marcasite-type FeSe2 [Pnnm] (uniaxial [001] strain of -1.5%) was studied in MACE-MPA-0 (machine-learned potential), where its volume equals 16.2 Å³ per atom. Measurements on unstrained FeSe2 (Pnnm) find a volume of 16.61 Å³/atom (diffraction).